Simulation summary

compound  space group  system  theory  computed minimum direct band gap [eV]  lab value
orthorhombic MgSiN2  Pna21  (010) surface, 6.5 Å film  HSE06@PBE  4.245  MgSiN2 (Pna21): smallest direct gap 6.35 eV (film, optical transmittance)